* AlAsCsH [P3m1], +2.4% biaxial strain in (0001), no Poisson relaxation: GW (G0W0 from PBE) calculated E$_g$ 2.35 eV
* YPtSiGe [Cm]: r²SCAN calculated E$_g$ 0.00 eV
* BiCa$_5$O$_2$P [Cm]: mBEEF calculated E$_g$ 1.89 eV
* Ga$_4$In$_2$S$_5$Se [Cm], under +5.4% shear between [010] and [100]: rev-vdW-DF2 calculated E$_g$ 0.82 eV
* BiCr$_2$Te$_6$ [P$\bar{3}$1m], AFM, alternating (11$\bar{2}$0) planes: HSE calculated E$_g$ 0.00 eV
* Ba$_2$MoO$_6$Pb [C2/m]: DD-r²SCANH calculated E$_g$ 2.57 eV
* GeMn$_8$ [I4/mmm], (001) plane strained biaxially by +1.6%: HSEsol calculated E$_g$ 0.00 eV
* C$_2$N$_2$Nb$_3$Ru [P3m1]: DFT-LDA calculated E$_g$ 0.00 eV
* AgCu$_3$ [C2/m], (001) plane strained biaxially by -1.2%: HSE calculated E$_g$ 0.00 eV
* tetragonal MoO$_3$Sr: vdW-DF2 calculated E$_g$ 0.00 eV
* Sb$_2$Te$_3$ [I4$_1$md], using the In$_2$Te$_3$ cell parameters: M06-SX calculated E$_g$ 0.48 eV; vs observed: unstrained Sb2Te3 (R-3m): band gap = 0.3 eV (300 K)
* CH2ClI [Pna21]: HSE06+D3(BJ) calculated E$_g$ 4.68 eV
* CsCl-type InTe, at a pressure of 3 GPa: HSE calculated E$_g$ 0.00 eV; vs observed: InTe (tetragonal TlSe-type, I4/mcm) at ambient pressure: band gap = 0.4 eV (77 K, scanning tunnelling spectroscopy)
* Mg3PN3 [P63/mmc], at 1.5 GPa: PBEsol+D3(BJ) calculated E$_g$ 0.00 eV
* CeRu2As2 [I4/mmm], -1% biaxial strain in the (001) plane: PBEsol+SOC calculated E$_g$ 0.00 eV
* CaCl$_6$RbSb [P312]: HSE calculated E$_g$ 4.47 eV